First-principles data

crystal	space group	case	functional	remark	result	measured
BaNi2Si	-	(100) film, about 10 Å thick, with Sr for the outermost Ba	DFT-HSE06	-	WF 3.2 eV	-
MgNiSi	Pnma	Fe substituting for Ni, 1 in 8	DFT (LDA)	-	DOS within ~0.4 eV of E_F 0.376 states/eV per atom	-
wurtzite-derived Zn₂PN₃	-	point defect As(P), 1 out of 6	GW (G0W0@r2SCAN)	-	calculated maximum bandgap in the neighbourhood of the Fermi energy 4.065 eV; calculated energy separation between the highest filled and lowest empty states 4.065 eV	undoped Zn2PN3 (Cmc21): band gap = 4.2 eV (powder, N K-edge X-ray emission and absorption spectroscopy)
Ca3Ni7Si2	R-3m	-	DFT-HSE06	-	DOS within ~0.4 eV of E_F 0.353 states/eV per atom	-
Mo2STe3	-	Bi substituting for Te (site 2 of 3) in a sheet, 1 in 18	DFT (LDA)	doubtful	WF 5.4 eV	-
V7Mo2	C2/m	(001) surface, 8.5 Å film	r2SCAN+rVV10	-	E_surf 3.2 J/m²	-
Ga₃NAs₂	C222₁	point defect V(Ga)⁰ (next to 1 N), vs. pure elements, 24 atoms/cell	DFT-PBEsol	doubtful: it relaxed to a cell whose proportions differ from the given one's by over 8%	ΔE_f 2.4 eV	-
LiBa₂AlS₄	P2₁/m	-	r2SCAN+D4	-	mean atomic volume 25 A^3/atom	-
ZrAgAl	Cmcm	-	DFT (LDA)	-	DOS within ~0.2 eV of E_F 0.471 states/eV per atom	-
(11-20) Sr₂CN₂F₂ surface	P-3m1	10.0 Å thick film	DFT-PBEsol	-	calculated lowest direct bandgap 2.912 eV	-
MgCd3Sc6Ag2	I4mm	-	DFT-r2SCAN	-	bulk modulus B 73 GPa	-
Ti2NbRh3	P4/mmm	(110) surface, 6.2 Å film	HSEsol+SOC	-	calculated band gap 0.0 eV	-
Si2GeSn	Ama2	(100) surface, 8.0 Å film, hydrogen-capped	sX-LDA	-	ionization potential (IP) 4.9 eV	-
(110) La₃InGe surface	Fmmm	5.8 Å thick film	DFT-PBEsol	-	WF 3.1 eV	-
InSiS₃	-	point defect Si(In)⁰ in a sheet, supercell of 30 atoms	DFT-r2SCAN	-	calculated maximum bandgap in the neighbourhood of the Fermi energy 1.287 eV; calculated energy separation between the highest filled and lowest empty states 0.282 eV	-
CaYPt₂	P4/mmm	point defect Pt(Y)⁰, vs. pure elements, 32 atoms/cell	PET-OMAD-S (machine-learned potential)	-	ΔE_f 2.6 eV	-
(100) MgGa₅ surface	C2/m	9.1 Å thick film	DFT (LDA)	doubtful: it includes the strain energy of another functional's geometry	E_surf 0.7 J/m²	-
Ga₅AlN₃As₃	P31m	point defect Sn(As) (next to 1 Al and 3 Ga), 1 out of 9	DFT-PBEsol	-	DOS within ~0.4 eV of E_F 0.208 states/eV per atom	-
Ca₃Hf₂SnN₆	C2/m	-	LAK	doubtful	electron band mass 0.43 m₀	-
(100) HfZr₄C₄ surface	I4/m	11.1 Å thick film	DFT-PBEsol	-	WF 3.3 eV	-
Ag2Zn3Ga2	C2/m	(100) surface, 13.0 Å film	DFT-r2SCAN	doubtful	DOS within ~0.2 eV of E_F 0.327 states/eV per atom	-
MgHfZr6	P4/mmm	-	DFT-HSE06	-	DOS within ~0.4 eV of E_F 0.942 states/eV per atom	-
Nb₅CuO₆	Cm	short dopant–dopant distance	DFT-HSE06	-	DOS within ~0.4 eV of E_F 0.213 states/eV per atom	-
(11-20) ordered ScTe₀.₅Se₀.₅ surface	P6₃/mmc	5.8 Å thick film	DFT-PBEsol	-	DOS within ~0.4 eV of E_F 0.688 states/eV per atom	-
Y₆N₅F	C2/m	-	optPBE-vdW	-	DOS within ~0.4 eV of E_F 0.212 states/eV per atom	-
(110) CsCl-type CaPd surface	-	7.4 Å thick film	DFT-HSE06	doubtful: it includes the strain energy of another functional's geometry	E_surf 0.7 J/m²	-
PdAg₁₅	P-6m2	point defect V(Ag)⁰ (site 1 of 5), 32-site supercell, μ_Ag at the Ag-rich limit	MACE-MPA-0 (machine-learned potential)	-	ΔE_f 0.7 eV	-
Hf₂MoPt	P4/mmm	-	vdW-DF2	-	DOS within ~0.4 eV of E_F 0.641 states/eV per atom	-
NbVFe₂	P4/mmm	point defect Vac(V)⁰, supercell of 32 atoms	DFT-r2SCAN	doubtful	DOS within ~0.4 eV of E_F 0.845 states/eV per atom; spin polarisation of the electronic states near the Fermi level 10.69 %; total magnetic moment per cell 21.7 Bohr magnetons; maximum site-projected spin moment 2.583 Bohr magnetons	-
Pd2CuSn	P4/mmm	neutral Sn vacancy, 32-atom cell	DFT-r2SCAN	doubtful: the average over energy may be far from the value at the Fermi level itself, and can even change the other way	DOS within ~0.4 eV of E_F 0.324 states/eV per atom	-
(010) Al₂BAs₃ surface	Imm2	5.7 Å thick film	HSE12	-	EA 4.2 eV	-
Mn₄Co₄Si₃Ge	Pm	-	DFT-r2SCAN	-	mean bond length at the Si site for 9-fold coordination 2.425 Å; mean bond length at the Ge site for 9-fold coordination 2.470 Å	-